Co2N (Pnnm): theory against experiment

Density: calculated: DFT-PBEsol 8.284 g/cm³; r²SCAN+rVV10 8.05 g/cm³; DFT-r2SCAN 7.97 g/cm³ | expt.: 7.66 g/cm³ (X-ray density)
Volume: calculated: HSEsol 8.464 Å³/atom; rev-vdW-DF2 8.997 Å³/atom; PET-OMat-S (machine-learned potential) 9.124 Å³/atom; SevenNet-l3i5 (machine-learned potential) 9.198 Å³/atom; r²SCAN+rVV10 8.819 Å³/atom; MS-PBEl 8.911 Å³/atom; DFT-r2SCAN 9.16 Å³/atom; mBEEF 8.737 Å³/atom; DFT-HSE06 8.69 Å³/atom; DFT (LDA) 8.612 Å³/atom; MACE-MPA-0 (machine-learned potential) 9.131 Å³/atom; DFT-PBEsol 8.811 Å³/atom; vdW-DF-C09 8.95 Å³/atom; PET-OMAD-S (machine-learned potential) 8.794 Å³/atom | expt.: 9.52 Å³/atom (diffraction)